Computed values

Compound	Symmetry	System	lab value	Theory	Remark	Result
β-manganese dioxide	P42/mnm	biaxially strained by -0.75% in the (001) plane	unstrained MnO2 (rutile, P42/mnm): ordered moment = 2.34 μB (for Mn, neutron scattering)	r²SCAN	-	largest spin moment on one atom 2.392 μB; energy relative to the unstrained cell 1.535 meV/atom; mean in-plane stress, positive in tension -3.625 GPa
Sr4PBr5	C2/m	-	-	PBEsol	without LO-TO splitting	highest zone-center phonon 238 cm-1
ordered In0.125Ga0.375Al0.5As	R3m	-	-	HSE06	-	density 4.549 g/cm³; mean distance to the nearest neighbour 2.465 Å; lattice constant a 4.051 Å; lattice constant c 79.46 Å; mean distance from the As site to its 4 nearest neighbours 2.482 Å
vanadium monoselenide (VSe)	P63/mmc	biaxially strained by +2% in the (0001) plane	-	LDA	not the ground state	magnetic moment 1.23 μB/atom
Sr2HfS4	Pbam	-	-	PET-OMAD-S (machine-learned potential)	without LO-TO splitting	highest zone-center phonon 330 cm-1
Al7N3As3Sb	Imm2	-	-	r²SCAN	-	volume 17.1 Å³/atom
MgCdHfO4	Imma	-	-	MACE-MPA-0 (machine-learned potential)	-	formation energy -2.72 eV/atom
RbClF6	R-3m	at the lattice parameters of KClF6	-	DD-RSH-CAM	-	theoretical band gap 7.06 eV
GeSc2HfO6	P-6m2	-	-	SevenNet-l3i5 (machine-learned potential)	-	volume 13.0 Å³/atom
Cd7S3Te4	R3m	-	-	mBEEF	-	theoretical band gap 0.56 eV
CaLa2HfO6	R-3	-	-	MACE-MPA-0 (machine-learned potential)	-	volume 15.1 Å³/atom
boron trioxide-I	-	-	-	r²SCAN	doubtful	hole mass (harmonic mean over directions) 3.395 m_e
ordered Cd0.6Hg0.4S0.6Te0.4	I-4m2	-	-	Stillinger-Weber (force field)	-	elastic constant C44 29.12 GPa; Poisson's ratio (Hill average) 0.303; longitudinal speed of sound in a polycrystal 3.600 km/s; transverse speed of sound in a polycrystal 1.915 km/s; elastic Debye temperature 209.3 K
Na2HI	P4/mmm	-	-	PBEsol+D3	-	formation energy -0.71 eV/atom
Mg2SiS4	P-3m1	+2% strain along the [11-20] axis, no transverse cell relaxation	-	HSE06	-	theoretical band gap 3.28 eV
LiVTe2	P-6m2	-	-	SevenNet-l3i5 (machine-learned potential)	-	volume 23.9 Å³/atom
Mg2SnSi2O8	C2/m	at the lattice parameters of Mg2SnGe2O8	-	HSE06	-	electron effective mass 0.37 m_e
Ag2SrSnSe4	I-42m	-	-	WC	-	formation energy -0.67 eV/atom
dizirconium carbide (Zr2C)	P-3m1	-	-	HSE06	-	density of states within about 0.2 eV of the Fermi level 0.376 states/eV per atom; mean Fermi velocity 4.737 10⁵ m/s
SrNi2In2	C2/m	-	-	PET-OMat-S (machine-learned potential)	-	formation energy -0.27 eV/atom
MgBi2O6	P-421m	-	-	LDA	doubtful: it includes the strain energy of another functional's geometry	formation energy -1.49 eV/atom
RuInS4	P21/c	-	-	PBEsol+DMFT	-	largest lasting moment of a d shell in the paramagnet 0.155 μB; largest instantaneous moment of a d shell 1.378 μB; mass enhancement of the quasiparticles 1.074
V2Ni7	C2/m	on the lattice of Ta2Ni7	-	LAK	-	density of states within about 0.2 eV of the Fermi level 1.018 states/eV per atom
Ta2MnRu3	P4/mmm	-	-	mBEEF	-	magnetic moment 0.75 μB/atom